We ran DFT-PBE on Ga2AlN3 (P3m1) (P3m1 order with 33% unlike pairs) (remark: doubtful: it includes the strain energy of another functional's geometry) and found that its ΔHf is -0.76 eV/atom.
When In3P2As (Imm2) is calculated with DFT (LDA), the computed Eg (direct) is 0.241 eV.
When Rh5B4 (P6_3/mmc) (uniaxial strain ∥ [11-20]: -2%) is calculated with MACE-MPA-0 (machine-learned potential), the volume is 10.9 Å3/atom. In the lab, unstrained Rh5B4 (P63/mmc) shows a volume of 10.72 Å³/atom (diffraction).
When AgInSn2 (P-3m1) is calculated with rev-vdW-DF2, the DOS near EF (about ±0.2 eV) is 0.396 states/eV per atom and the average vF is 8.947 10⁵ m/s.
We ran PET-MAD-S 1.6 (machine-learned potential) on Al7N4P3 (R3m) (remark: without LO-TO splitting) and found that its top zone-centre optical mode is 800 1/cm.
When Sc3InN4 (R-3m) (-1% isotropic strain within the (0001) plane) is calculated with LAK, the computed Eg (direct) is 2.193 eV.
We ran rSCAN on Fe2CoNi (P4/mmm) and found that its volume is 11.4 Å3/atom.
We ran DFT-r2SCAN on Zr2NbN3 (P-3m1) and found that its DOS near EF (about ±0.2 eV) is 0.345 states/eV per atom.
We ran rev-vdW-DF2 on MgGeO2 (P4mm) and found that its ΔHf is -1.82 eV/atom.
When BeMg2O3 (Imm2) is calculated with DFT-PBE, the ΔHf is -2.58 eV/atom.
We ran DFT-PBEsol on HfZrSi2O8 (I-4) (remark: doubtful: it includes the strain energy of another functional's geometry) and found that its ΔHf is -3.20 eV/atom.
We ran rev-vdW-DF2 on Tl5Te3 (I4/mcm) (-1% biaxial strain in the (100) plane) and found that its DOS near EF (about ±0.4 eV) is 0.306 states/eV per atom.
We ran PBE+D3(BJ) on Janus SnSSe (P3m1) and found that its average electron effective mass is 0.32 m0.
We ran DFT (LDA) on BaHfFe2Si2 (P4mm) (+0.8% isotropic strain within the (100) plane) and found that its computed band gap Eg is 0.00 eV.
When chalcopyrite copper gallium selenide is calculated with TPSS (remark: doubtful: so small a gap may close between the k-points), the computed band gap Eg is 0.09 eV. Experimentally, it has a band gap of 1.68 eV (chalcopyrite, 300 K).
We ran DFT-PBE on β-BaZn2As2 and found that its density of states at the Fermi level is 0.037 states/eV per atom.